Calculated properties

compound; space group; system; measured; functional; remark; highest-frequency Γ mode without LO–TO splitting [cm⁻¹]
TaGaBa2O6; P4/mmm; -; -; MACE-MPA-0 (machine-learned potential); without LO-TO splitting; 675
SnSi3Ge4; P-43m; under biaxial strain of +2% in the (001) plane; -; MACE-MPA-0 (machine-learned potential); without LO-TO splitting; 290
wurtzite gallium arsenide; P63mc; +2.4% [0001] uniaxial strain; GaAs (P63mc): highest zone-centre phonon 267 cm⁻¹ (nanostructure, Raman scattering at room temperature); GFN1-xTB (tight binding); without LO-TO splitting; 214
Sn2CaSrO6; P4/mmm; -; -; CHGNet 0.3.0 (machine-learned potential); without LO-TO splitting; 743